Simulation summary

SevenNet-0 (machine-learned potential) predicts that Cu$_2$NiSn intermetallic (Pmmn, #59) has a formation energy of -0.07 eV/atom. Measurements on Cu2NiSn (alloy, Fm-3m) find a formation enthalpy of -56.39 kJ/mol (298 K, tin solution drop calorimetry).
PBE gives YNbO4 (P21/c) (remark: doubtful: it includes the strain energy of another functional's geometry) a formation energy of -3.10 eV/atom.